DFT results

1. CaTe2O5 (P21/c): r2SCAN, corrected for spin-orbit coupling formation energy -1.7 eV/atom
2. melilite-type Ca2O7Si2Zn: revPBE+D3 static dielectric constant 11 [experiment: static permittivity 11 (polycrystal, microwave measurement)]
3. Mn2O4Si (Pnma, orthorhombic): optB86b-vdW bulk modulus 123 GPa [experiment: bulk modulus 128 GPa (olivine, single crystal, 298 K, adiabatic)]
4. BNaO2 (R-3c, rhombohedral): BLYP formation energy -2.4 eV/atom [experiment: formation enthalpy -977 kJ/mol (298 K)]
5. monazite-type CrO4Sr: BLYP volume 15 Å³/atom [experiment: volume 14.26 Å³/atom (diffraction)]
6. CrK2O4 (Pnma, orthorhombic): revPBE (remark: it relaxed far from the starting structure) volume 20 Å³/atom [experiment: volume 16.84 Å³/atom (diffraction)]
7. modified-fluorite O2Ru: DFT (LDA) isotropic shear modulus 171 GPa, isotropic Young's modulus 438 GPa, isotropic Poisson's ratio 0.285, elastic constant C11 539 GPa, elastic constant C12 239 GPa, elastic constant C13 239 GPa
8. C2Ca (I4/mmm, tetragonal): OFR2 computed band gap 1.3 eV
9. Ag6Mo10O33 (P-1, triclinic): DFT-PBEsol (remark: it relaxed far from the starting structure; of the electrons alone, at long wavelengths) refractive index 2.37, birefringence 0.409
10. B2 CoZr (Pm-3m, cubic): LAK spin moment of Zr 0.36 μB, spin moment of Co 1.74 μB
11. GaS9SbTb4 (Aea2, orthorhombic): BLYP lattice constant a 13.823 Å, lattice constant b 14.320 Å, lattice constant c 14.633 Å [experiment: a = 13.53, b = 13.85, c = 14.05 Å (293 K, diffraction, on the paper's own axes)]
12. α-MoO3 (Pnma, orthorhombic): PBE+D3 (remark: D3 may have made this false; the highest of several in any direction) LO phonon at Γ 1032 cm⁻¹
13. LuAg2 (I4/mmm): OFR2 lattice constant a 3.606 Å, lattice constant c 9.035 Å [experiment: a = 3.628, c = 9.113 Å (MoSi2 type)]
14. Ag2BaS4Sn (I222, orthorhombic), single point on the r2SCAN geometry: r2SCANh computed least direct gap 1.90 eV
15. α-CNb2 (Pnma, orthorhombic): revTPSS lattice constant a 10.915 Å, lattice constant b 3.080 Å, lattice constant c 4.966 Å
16. Br9Rb3Sb2 (P-3m1, trigonal), structure from r2SCAN with the rVV10 vdW correction: HSE06 with spin-orbit coupling computed least direct gap 2.22 eV [experiment: optical gap 2.48 eV (at an unstated temperature)]